Calculated properties

Q: What does HISS give for fergusonite NbLuO4?
A: The volume is 11.7 Å³ per atom.

Task: estimate the MACE-MPA-0 (machine-learned potential) result for Ga6O [R-3m].
Answer: volume 21.2 Å³ per atom

Q: What does DFT-LDA give for monoclinic C6H11Cl3O2 [P21/c] (at 2 GPa)?
A: The volume is 8.4 Å³ per atom.
Measurements on C6H11Cl3O2 (P21/c) at ambient pressure find a volume of 11.18 Å³/atom (203 K, diffraction).

Q: What does DFT (PBEsol) give for triclinic InSeO3F [P-1]?
A: The volume is 14.0 Å³ per atom.

Task: estimate the HSE06 hybrid DFT result for orthorhombic ordered K0.2Na0.8Br [Immm].
Answer: volume 29.0 Å³ per atom

Q: What does DFT (PBEsol) give for tetragonal CuMnSc2C [P4/mmm] (remark: not the ground state)?
A: The volume is 14.7 Å³ per atom.

Task: estimate the r2SCAN meta-GGA result for rhombohedral Cd2SnPb2Te5 [R3m].
Answer: volume 31.5 Å³ per atom

Q: What does rev-vdW-DF2 give for CuAs2O6 [P-1]?
A: The volume is 13.9 Å³ per atom.

Task: estimate the PET-OMAD-S (machine-learned potential) result for tetragonal Al4Ba [I4/mmm] (+1.5% biaxial strain in the (001) plane).
Answer: volume 23.3 Å³ per atom

Q: What does PET-OMAD-S (machine-learned potential) give for trigonal Bi10NbTiLa6 [P-31m] (-1% biaxial strain in the (0001) plane)?
A: The volume is 28.5 Å³ per atom.

Task: estimate the SevenNet-0 (machine-learned potential) result for trigonal ordered Sr0.5Ca0.5AgAs0.5P0.5 [P-3m1] (+1.5% biaxial strain in the (0001) plane).
Answer: volume 23.6 Å³ per atom

Task: estimate the r2SCAN meta-GGA result for Li2MnGeSe4 [I-42m] (spins parallel).
Answer: volume 23.8 Å³ per atom

Task: estimate the r2SCAN meta-GGA result for monoclinic ordered CdSe0.75Te0.25 [Cm].
Answer: volume 30.4 Å³ per atom

Q: What does r2SCAN meta-GGA give for monoclinic In2Ba3As2P2 [Cm] (+0.75% biaxial strain in the (001) plane)?
A: The volume is 31.4 Å³ per atom.

Q: What does DFT-LDA give for orthorhombic CuAgNiCo [Pmm2] (-0.5% uniaxial strain along [001])?
A: The volume is 11.8 Å³ per atom.

Task: estimate the HSE06 hybrid DFT result for hexagonal Sn3Ag2Ba [P6/mmm].
Answer: volume 27.1 Å³ per atom